Calculated properties

| Crystal | Symmetry | Case | lab value | Method | Remark | Result |
|---|---|---|---|---|---|---|
| CoCu2SiTe4 | I-42m | - | - | PET-OMat-S (machine-learned potential) | not the ground state | elastic stiffness constant C44 24.03 GPa; Poisson's ratio (Voigt–Reuss–Hill average) 0.339; longitudinal sound velocity v_l (polycrystalline) 3.572 km/s; transverse sound velocity v_t of the polycrystalline aggregate 1.762 km/s; elastic Debye temperature θ_D 198.0 K |
| ZnHgSSe | R3m | - | - | Stillinger-Weber (force field) | - | elastic stiffness constant C44 25.63 GPa; Poisson's ratio (Voigt–Reuss–Hill average) 0.323; longitudinal sound velocity v_l (polycrystalline) 4.076 km/s; transverse sound velocity v_t of the polycrystalline aggregate 2.083 km/s; elastic Debye temperature θ_D 240.8 K |
| A-type lutetium(III) oxide | P-3m1 | - | - | PET-OMat-S+D3(BJ) (machine-learned potential) | - | elastic stiffness constant C44 94.17 GPa |
| NiRuZr2Si2 | R-3m | - | - | PET-OMat-S (machine-learned potential) | - | elastic stiffness constant C44 61.85 GPa; Poisson's ratio (Voigt–Reuss–Hill average) 0.354; longitudinal sound velocity v_l (polycrystalline) 5.490 km/s; transverse sound velocity v_t of the polycrystalline aggregate 2.610 km/s; elastic Debye temperature θ_D 335.8 K |
| Ga3ScCdMgO8 | R3m | - | - | MACE-MPA-0 (machine-learned potential) | - | elastic stiffness constant C44 50.24 GPa; Poisson's ratio (Voigt–Reuss–Hill average) 0.328; longitudinal sound velocity v_l (polycrystalline) 6.623 km/s; transverse sound velocity v_t of the polycrystalline aggregate 3.353 km/s; elastic Debye temperature θ_D 492.3 K |
| CrHf4NbN6 | P-3m1 | - | - | PET-OMat-S (machine-learned potential) | - | elastic stiffness constant C44 171.2 GPa; Poisson's ratio (Voigt–Reuss–Hill average) 0.279; longitudinal sound velocity v_l (polycrystalline) 6.022 km/s; transverse sound velocity v_t of the polycrystalline aggregate 3.333 km/s; elastic Debye temperature θ_D 496.5 K |
| Ga2In2AsSb3 | R3m | - | - | MACE-MPA-0 (machine-learned potential) | - | elastic stiffness constant C44 18.14 GPa |
| L12 Ir3Ta | Pm-3m | - | - | r2SCAN+rVV10 | - | elastic stiffness constant C44 284.0 GPa; Poisson's ratio (Voigt–Reuss–Hill average) 0.232; longitudinal sound velocity v_l (polycrystalline) 5.614 km/s; transverse sound velocity v_t of the polycrystalline aggregate 3.318 km/s; elastic Debye temperature θ_D 446.8 K |
| MgSiCSe | R3m | - | - | MACE-MPA-0 (machine-learned potential) | - | elastic stiffness constant C44 5.47 GPa; Poisson's ratio (Voigt–Reuss–Hill average) 0.373 |
| Mo2SiN | P4/mmm | - | - | PET-OMat-S (machine-learned potential) | - | elastic stiffness constant C44 12.55 GPa; Poisson's ratio (Voigt–Reuss–Hill average) 0.403 |
| CdSiTe2 | P-6m2 | - | - | LDA | - | elastic stiffness constant C44 13.23 GPa |
| Al5Rh4Co | P4/m | - | - | PET-OMat-S (machine-learned potential) | - | elastic stiffness constant C44 110.5 GPa; Poisson's ratio (Voigt–Reuss–Hill average) 0.285; longitudinal sound velocity v_l (polycrystalline) 6.365 km/s; transverse sound velocity v_t of the polycrystalline aggregate 3.490 km/s; elastic Debye temperature θ_D 490.8 K |
| trirutile-type lithium hexafluorotitanate | - | - | - | PET-OMat-S+D3(BJ) (machine-learned potential) | - | elastic stiffness constant C44 30.40 GPa; Poisson's ratio (Voigt–Reuss–Hill average) 0.259; longitudinal sound velocity v_l (polycrystalline) 5.723 km/s; transverse sound velocity v_t of the polycrystalline aggregate 3.262 km/s; elastic Debye temperature θ_D 489.6 K |
| CuCo6 | P-3m1 | - | - | PET-OMat-S (machine-learned potential) | - | elastic stiffness constant C44 67.46 GPa; Poisson's ratio (Voigt–Reuss–Hill average) 0.284; longitudinal sound velocity v_l (polycrystalline) 5.525 km/s; transverse sound velocity v_t of the polycrystalline aggregate 3.033 km/s; elastic Debye temperature θ_D 453.3 K |
| rock-salt vanadium(III) nitride | Fm-3m | - | Debye temperature = 420 K (B1, calorimetric, computed per mole of metal atoms only, low-temperature specific heat); VN (Fm-3m): Poisson's ratio = 0.256 (film, VRH average of measured elastic constants); VN (cubic, Fm-3m): C44 = 138 GPa (epitaxial single-crystal film on MgO(001), 1.2 um thick, SAW velocity directional variation) | r2SCAN | - | elastic stiffness constant C44 133.8 GPa; Poisson's ratio (Voigt–Reuss–Hill average) 0.284; longitudinal sound velocity v_l (polycrystalline) 9.479 km/s; transverse sound velocity v_t of the polycrystalline aggregate 5.208 km/s; elastic Debye temperature θ_D 841.7 K |
| Ge3C | P-4m2 | - | - | GFN1-xTB (tight binding) | - | elastic stiffness constant C44 49.79 GPa; Poisson's ratio (Voigt–Reuss–Hill average) 0.290; Vickers hardness (empirical model) 7.034 GPa; longitudinal sound velocity v_l (polycrystalline) 5.496 km/s; transverse sound velocity v_t of the polycrystalline aggregate 2.987 km/s; elastic Debye temperature θ_D 376.6 K |
| zinc germanium dinitride (ZnGeN2) | P3m1 | in the ZnSnN2 lattice | - | PET-OMat-S (machine-learned potential) | - | elastic stiffness constant C44 60.15 GPa; Poisson's ratio (Voigt–Reuss–Hill average) 0.131; longitudinal sound velocity v_l (polycrystalline) 5.312 km/s; transverse sound velocity v_t of the polycrystalline aggregate 3.462 km/s; elastic Debye temperature θ_D 468.4 K |
| AlGa2InO6 | R3 | - | - | MACE-MPA-0 (machine-learned potential) | - | elastic stiffness constant C44 73.71 GPa; Poisson's ratio (Voigt–Reuss–Hill average) 0.300; longitudinal sound velocity v_l (polycrystalline) 7.003 km/s; transverse sound velocity v_t of the polycrystalline aggregate 3.746 km/s; elastic Debye temperature θ_D 571.6 K |
| fluorite-type PtAl2 | Fm-3m | - | - | PBE | - | elastic stiffness constant C44 45.93 GPa |
| CdLa2P2Te | P-6m2 | - | - | PBE | - | elastic stiffness constant C44 -3.41 GPa |
| YScN2 | P4/mmm | - | - | WC | doubtful | elastic stiffness constant C44 140.2 GPa; Poisson's ratio (Voigt–Reuss–Hill average) 0.196; longitudinal sound velocity v_l (polycrystalline) 8.366 km/s; transverse sound velocity v_t of the polycrystalline aggregate 5.143 km/s; elastic Debye temperature θ_D 720.0 K |
| Ir3Hf | Pm-3m | - | - | PBE | - | elastic stiffness constant C44 207.5 GPa; Poisson's ratio (Voigt–Reuss–Hill average) 0.263; longitudinal sound velocity v_l (polycrystalline) 4.932 km/s; transverse sound velocity v_t of the polycrystalline aggregate 2.795 km/s; elastic Debye temperature θ_D 370.5 K |
| ZnSn2Se3 | P-3m1 | - | - | PET-OMAD-S (machine-learned potential) | - | elastic stiffness constant C44 27.21 GPa; Poisson's ratio (Voigt–Reuss–Hill average) 0.344; longitudinal sound velocity v_l (polycrystalline) 3.631 km/s; transverse sound velocity v_t of the polycrystalline aggregate 1.772 km/s; elastic Debye temperature θ_D 207.3 K |
| GaAlWO6 | P-421m | - | - | PET-MAD-S 1.6 (machine-learned potential) | - | elastic stiffness constant C44 127.6 GPa |
| gold (Au) | Fm-3m | - | C44 = 42 GPa (fcc) | revTPSS | - | elastic stiffness constant C44 45.37 GPa |
| NaLi5P2 | P3m1 | - | - | PET-OMat-S+D3(BJ) (machine-learned potential) | - | elastic stiffness constant C44 26.22 GPa; Poisson's ratio (Voigt–Reuss–Hill average) 0.182; longitudinal sound velocity v_l (polycrystalline) 7.197 km/s; transverse sound velocity v_t of the polycrystalline aggregate 4.486 km/s; elastic Debye temperature θ_D 597.7 K |
| beryllium (Be) | P63/mmc | - | C44 = 162.5 GPa (single crystal, 298 K, adiabatic), Poisson's ratio = 0.05 (293 K), longitudinal speed of sound = 12.89 km/s (polycrystal, 295 K), transverse speed of sound = 8880 m/s, or 8.88 km/s (293 K), Debye temperature = 1440 K (compiled low-temperature limit) | PET-OMat-S (machine-learned potential) | - | elastic stiffness constant C44 143.3 GPa; Poisson's ratio (Voigt–Reuss–Hill average) 0.109; longitudinal sound velocity v_l (polycrystalline) 12.31 km/s; transverse sound velocity v_t of the polycrystalline aggregate 8.155 km/s; elastic Debye temperature θ_D 1337 K |
| GaSc4N5 | I4/m | - | - | PET-OMat-S (machine-learned potential) | - | elastic stiffness constant C44 147.7 GPa; Poisson's ratio (Voigt–Reuss–Hill average) 0.229; longitudinal sound velocity v_l (polycrystalline) 8.739 km/s; transverse sound velocity v_t of the polycrystalline aggregate 5.181 km/s; elastic Debye temperature θ_D 762.2 K |
| MgSnN2 | P3m1 | - | - | PET-OMat-S (machine-learned potential) | - | elastic stiffness constant C44 49.95 GPa; Poisson's ratio (Voigt–Reuss–Hill average) 0.273; longitudinal sound velocity v_l (polycrystalline) 6.228 km/s; transverse sound velocity v_t of the polycrystalline aggregate 3.478 km/s; elastic Debye temperature θ_D 473.2 K |
| AlW6SiC4 | P-6m2 | - | - | PET-MAD-S 1.6 (machine-learned potential) | - | elastic stiffness constant C44 146.3 GPa; Poisson's ratio (Voigt–Reuss–Hill average) 0.306; longitudinal sound velocity v_l (polycrystalline) 5.454 km/s; transverse sound velocity v_t of the polycrystalline aggregate 2.881 km/s; elastic Debye temperature θ_D 417.5 K |
| HgCdS2 | P3m1 | in the CdHgSe2 lattice | - | PBEsol | - | elastic stiffness constant C44 15.21 GPa; Poisson's ratio (Voigt–Reuss–Hill average) 0.254; longitudinal sound velocity v_l (polycrystalline) 3.170 km/s; transverse sound velocity v_t of the polycrystalline aggregate 1.820 km/s; elastic Debye temperature θ_D 196.9 K |
| β-tritin tetranitride | - | - | - | SevenNet-l3i5+D3(BJ) (machine-learned potential) | - | elastic stiffness constant C44 30.86 GPa |